{"compound": "trigonal LiNbO3", "method": "rev-vdW-DF2", "lattice constant a [Å]": 5.149, "lattice constant c [Å]": 13.912, "expt.": "a = 5.148, c = 13.848 Å (powder XRD)"}
{"compound": "tetragonal PbBrF", "space_group": "P4/nmm", "method": "revPBE", "remark": "it relaxed far from the starting structure", "lattice constant a [Å]": 4.158, "lattice constant c [Å]": 11.056, "expt.": "a = 4.188, c = 7.605 Å (tetragonal)"}
{"compound": "Yb2CdS4", "space_group": "Fd-3m", "method": "vdW-DF3-opt2", "lattice constant a [Å]": 11.097, "expt.": "a = 11.072 Å (diffraction)"}
{"compound": "fcc Pd", "method": "PBE0", "lattice constant a [Å]": 3.914, "expt.": "a = 3.89 Å (fcc)"}
{"compound": "orthorhombic PrPt", "space_group": "Pnma", "method": "r2SCAN", "lattice constant a [Å]": 7.432, "lattice constant b [Å]": 4.601, "lattice constant c [Å]": 5.742}
{"compound": "monoclinic TlAsSe2", "space_group": "P21/c", "method": "BLYP", "remark": "it relaxed far from the starting structure", "lattice constant a [Å]": 6.773, "lattice constant b [Å]": 29.484, "lattice constant c [Å]": 13.952, "cell angle β [degrees]": 112.80}
{"compound": "orthorhombic Ba2GdInTe5", "space_group": "Cmc21", "method": "r2SCANh", "lattice constant a [Å]": 4.577, "lattice constant b [Å]": 20.571, "lattice constant c [Å]": 14.288, "expt.": "a = 4.501, b = 20.064, c = 14.078 Å (153 K, diffraction, on the paper's own axes)"}
{"compound": "tetragonal CeVO4", "space_group": "I41/amd", "method": "r2SCAN+D4", "lattice constant a [Å]": 7.353, "lattice constant c [Å]": 6.485, "expt.": "a = 7.4, c = 6.497 Å (powder)"}
{"compound": "tetragonal Cr5B3", "space_group": "I4/mcm", "method": "HSE06", "lattice constant a [Å]": 5.601, "lattice constant c [Å]": 10.252, "expt.": "a = 5.46 Å (Cr5B3 type)"}
{"compound": "Heusler Ru2MnGe", "method": "vdW-DF-cx", "lattice constant a [Å]": 5.940, "expt.": "a = 5.985 Å (powder)"}
{"compound": "NaH", "space_group": "Fm-3m", "method": "rVV10", "lattice constant a [Å]": 4.782, "expt.": "a = 4.89 Å (rock salt)"}
{"compound": "alabandite (MnS)", "method": "r2SCAN+rVV10", "lattice constant a [Å]": 5.146, "expt.": "a = 5.223 Å (rock salt, 298 K, X-ray diffraction)"}